Computed values

As measured, InN (P63mc) has a = 3.545 Å (300 K) and a density of 6.78 g/cm³ (wurtzite). GGA-PBE predicts that wurtzite InN has a lattice constant a of 3.573 angstrom, a lattice parameter c of 5.777 angstrom, a calculated density of 6.699 g/cm^3, a ⟨dNN⟩ of 2.179 angstrom and a shortest In nearest-neighbor distance of 2.179 angstrom.

RPBE predicts that the barium zirconium tin oxide Ba₂ZrSnO₆ (space group No. 225) (+0.75% uniaxial strain along [111]) (remark: doubtful) has a harmonic mean of the directional hole effective masses of 1.197 m0.

revPBE predicts that the hafnium titanium tantalum silicide HfTiTa₂Si₈ (space group No. 6) (-3.6% biaxial strain in the (001) plane, other dimensions held) has a DOS near EF (about ±0.4 eV) of 0.376 states/eV per atom.

SevenNet-0 (machine-learned potential) predicts that the magnesium cadmium zinc selenide Mg₂CdZnSe₄ (space group No. 123) (-2.25% biaxial strain in the (110) plane, other dimensions held) has a strain energy of 11.06 meV atom⁻¹ and a mean in-plane normal stress in the tension-positive convention of -3.827 GPa.

GGA-PBE gives HfSiC₂ (space group No. 186) a computed band-gap energy of 1.1 eV.

As measured, unstrained SiO2 (P6222) has a volume of 13.23 Å³/atom (diffraction). rigid-ion Morse (force field) gives high quartz (SiO₂) (+1% uniaxial strain along [0001]) a V/N of 14 A^3/atom.

Buckingham (force field) predicts that TiO₂-II (space group No. 60) (+3% biaxial strain in the (010) plane, other dimensions held) has a strain energy of 27.00 meV atom⁻¹ and a mean in-plane normal stress in the tension-positive convention of 13.42 GPa.

PET-OMat-S+D3(BJ) (machine-learned potential) gives In₂SeS (space group No. 160) (-1.5% uniaxial strain along [0001]) a V/N of 27 A^3/atom.

LDA gives the indium gallium oxide In₃GaO₆ (space group No. 146) a formation energy per atom of -2.1 eV per atom.

GGA-PBEsol gives Pt3Pd (space group Cmmm) a formation energy per atom of 0.0 eV per atom.

GGA-PBEsol gives Ga₃PAsSb (space group No. 44) a formation energy per atom of -0.2 eV per atom.

Measurements on MnSe (P63mc) find a volume of 24.70 Å³/atom (diffraction). GGA-PBEsol predicts that the manganese selenide MnSe (space group No. 194) has a V/N of 18 A^3/atom.

SevenNet-l3i5 (machine-learned potential) gives CoNi3Si8 (space group Pm-3m) a formation energy per atom of -0.4 eV per atom.

GGA-PBE gives Ti₃Fe₄Al₄ intermetallic (space group No. 71) a magnetic moment of 0.0 μ_B/atom.

PET-OMAD-S (machine-learned potential) gives Mo2GaC MAX phase (space group P63/mmc) (-2.4% biaxial strain in the (0001) plane) a V/N of 13 A^3/atom.

PBE+D4 gives the indium gallium aluminum antimonide InGa₃AlSb₅ (space group No. 44) (-1.2% biaxial strain in the (001) plane) (remark: doubtful) a strain energy of 2.167 meV atom⁻¹.

LDA gives the indium gallium aluminum oxide In₂GaAlO₆ (space group No. 8) (+3% biaxial strain in the (001) plane, other dimensions held) a computed band-gap energy of 0.9 eV.

PBE+D3(BJ) predicts that ilmenite CdSnO₃ has a formation energy per atom of -1.3 eV per atom.

GGA-PBE gives SnSiO4 (space group C2221) an average electron effective mass of 0.58 m0.

GGA-PBEsol gives the magnesium zinc sulfide MgZn₂S₃ (space group No. 156) (remark: without LO-TO splitting) a maximum zone-center phonon frequency (no LO-TO splitting) of 379 cm-1.

GGA-PBEsol predicts that CuSbSe₂ (space group No. 160) has a V/N of 25 A^3/atom.

PET-OMat-S (machine-learned potential) predicts that In₂PAs (space group No. 115) has a V/N of 28 A^3/atom.

GGA-PBEsol predicts that the rubidium nitride RbN₂ (space group No. 139) (-0.75% biaxial strain in the (100) plane) has a DOS near EF (about ±0.2 eV) of 0.628 states/eV per atom, a ⟨vF⟩ of 3.469 10⁵ m/s, a strain energy of 0.400 meV atom⁻¹ and a mean in-plane normal stress in the tension-positive convention of -0.368 GPa.

LDA gives Ge2Ga2S5 (space group P-3m1) a V/N of 18 A^3/atom.

SevenNet-0 (machine-learned potential) predicts that the manganese platinum nickel antimonide Mn₃PtNi₂Sb₃ (space group No. 156) (-1% biaxial strain in the (0001) plane) has a V/N of 18 A^3/atom.

Measurements on ZrTiO4 (alloy, Pbcn) at ambient pressure find a band gap of 3.65 eV (diffuse reflectance at room temperature). HSE06 predicts that ZrTiO4 (space group P-4m2) (at 3 GPa) has a computed band-gap energy of 3.9 eV.

GGA-PBEsol gives rock-salt AgF (space group Fm-3m) a ⟨vF⟩ of 2.209 10⁵ m/s.

GGA-PBE gives alpha-NaOH (space group Cmcm) (remark: without LO-TO splitting) a maximum zone-center phonon frequency (no LO-TO splitting) of 3701 cm-1.

LDA gives the manganese aluminum carbide Mn₂AlC₂ (space group No. 65) a magnetic moment of 0.0 μ_B/atom.

GGA-PBEsol predicts that the hafnium zirconium titanium nitride HfZrTiN₃ (space group No. 44) (-0.8% uniaxial strain along [100]) has a V/N of 11 A^3/atom.

rSCAN gives MoSbS3 (space group P3m1) a DOS near EF (about ±0.2 eV) of 0.436 states/eV per atom.

GGA-PBE predicts that ZrTiH4 (space group C2/m) (-2% biaxial strain in the (001) plane) has a lattice constant a of 5.402 angstrom, a b lattice parameter of 3.311 angstrom, a lattice parameter c of 5.706 angstrom, a calculated density of 4.840 g/cm^3, a ⟨dNN⟩ of 1.949 angstrom and a min. Zr–1NN distance of 2.032 angstrom.